Compound	Symmetry	Case	Method	Remark	Result	experiment
MgPb	R-3m	(10-10) surface, 9.3 Å film	r²SCAN	-	specific surface energy 0.49 J/m2	-
CdI2-type FeBr2	P-3m1	-	DFT-LDA	-	net spin moment 1.33 μ_B/atom	saturation moment per atom 1.416 μB (in a saturating field, 4.2 K, magnetization above the metamagnetic transition at 3.15 T)
sodium sulfate-V	-	-	HSE06@PBE	-	calculated E_gap 7.33 eV	-
Lu3ScOs8	P3m1, trigonal	-	GGA-PBEsol	-	average volume per atom 16.8 A^3/atom	-
(0001) hexagonal close-packed thallium surface	-	13.9 Å film	GGA-PBEsol	doubtful: it includes the strain energy of another functional's geometry	specific surface energy 0.41 J/m2	Tl (phase not stated): mean surface energy 0.56 J/m² (553 K)
(110) 3C-silicon carbide surface	F-43m, cubic	6.2 Å film, hydrogen-capped	rSCAN	doubtful: it includes the strain energy of another functional's geometry	γ (relative to bulk and molecular H2) -0.090 J/m2	-
(110) zinc-blende gallium nitride surface	F-43m, cubic	11.2 Å film	HSE06@PBE	-	calculated direct band gap 2.611 eV	bulk GaN (cubic, F-43m): band gap 3.3 eV
(100) ordered Ga0.2Al0.8P surface	I-4, tetragonal	17.3 Å film	HSE06@PBE	-	calculated direct band gap 1.797 eV	-
NaSb	P21/c	(001) surface, 16.7 Å film	PET-MAD-S 1.6+D3(BJ) (machine-learned potential)	-	specific surface energy 0.39 J/m2	-
CoCuAl4	P4/mmm, tetragonal	-	LDA (VWN)	-	DOS near E_F (about ±0.4 eV) 0.521 states/eV per atom	-
Fe2CoNiB2	Fmm2, orthorhombic	-	GGA-PBE	-	net spin moment 0.82 μ_B/atom	-
ordered GaSe0.5S0.5	R3m, rhombohedral	sheet, 3 layers	GGA-PBE	doubtful	E_vac − E_CBM 3.49 eV	-